Pb2ZnWO6 (Cm) / r2SCAN+rVV10 / volume per atom 14 Å³/atom
Tl2PbO2 (#164) / r2SCAN+rVV10 / volume per atom 21 Å³/atom
CsAg2F5 (#109) / r2SCAN meta-GGA / volume per atom 19 Å³/atom
KSiClO3 (R3m) / r2SCAN+rVV10 / volume per atom 20 Å³/atom
Cs2LiGaF6 (#164) / r2SCAN meta-GGA / volume per atom 17 Å³/atom [measured: volume 17.20 Å³/atom (diffraction)]
strontium oxychloride (#186) / r2SCAN+rVV10 / volume per atom 25 Å³/atom [measured: volume 25.33 Å³/atom (293 K, diffraction)]
Li2BaTe2 (#164) / DFT (PBE) / volume per atom 32 Å³/atom
ilmenite-type sodium manganese trichloride / r2SCAN+U / volume per atom 23 Å³/atom [measured: volume 23.36 Å³/atom (diffraction)]
Y4AsP2 (R-3m) / r2SCAN+rVV10 / volume per atom 25 Å³/atom
KMoF4 (#15) / HSE06 hybrid DFT / volume per atom 17 Å³/atom
Ra2ThTiO6 (#225) / r2SCANh / volume per atom 16 Å³/atom
Sr2Sb2O3Se2 (C2) / r2SCAN meta-GGA / volume per atom 22 Å³/atom
FeNiSi (#62) / r2SCAN meta-GGA / volume per atom 11 Å³/atom
CsNi(CN)2 (#12) / r2SCAN meta-GGA / volume per atom 21 Å³/atom
CuCo2F9 (C2) / r2SCAN+U / volume per atom 13 Å³/atom
C5H3O2N2Cl (#1) / r2SCAN+D4 / volume per atom 11 Å³/atom [measured: volume 11.50 Å³/atom (100 K, diffraction)]
YRhIn (P-62m) / r2SCAN+rVV10 / volume per atom 21 Å³/atom
YNi3Ga2 (#191) / r2SCAN meta-GGA / volume per atom 15 Å³/atom
Ca2PF (#62) / r2SCAN meta-GGA / volume per atom 23 Å³/atom
Lu3YO6 (P21/m) / r2SCAN+rVV10 / volume per atom 12 Å³/atom
strontium nickelate (#140), nonmagnetic calculation / r2SCAN meta-GGA / volume per atom 11 Å³/atom
Ti5Sn2Si (#140) / r2SCAN meta-GGA / volume per atom 17 Å³/atom
YAuSe2 (Pnnm) / r2SCAN+rVV10 / volume per atom 25 Å³/atom
Ti2CoIr (#225), nonmagnetic calculation / r2SCAN meta-GGA / volume per atom 14 Å³/atom
RuPdGa2 (#225) / r2SCAN meta-GGA / volume per atom 14 Å³/atom
KCu3Co4O12 (#204) / r2SCAN meta-GGA / volume per atom 9 Å³/atom
ordered NiSn0.5Si0.5 (#59) / r2SCAN meta-GGA / volume per atom 15 Å³/atom
Ag5Re3O12 (#1), nonmagnetic calculation / r2SCAN meta-GGA / volume per atom 19 Å³/atom
Be2SeI2 (#119) / r2SCAN meta-GGA / volume per atom 26 Å³/atom
Sc2Zr6In (#156) / r2SCAN meta-GGA / volume per atom 23 Å³/atom
Sc6ZnAlN2 (Fm-3m) / r2SCAN meta-GGA / volume per atom 17 Å³/atom
barium monoferrite (#40) / PBE+U / volume per atom 17 Å³/atom [measured: BaFe2O4 (Cmc21): volume 15.40 Å³/atom (diffraction)]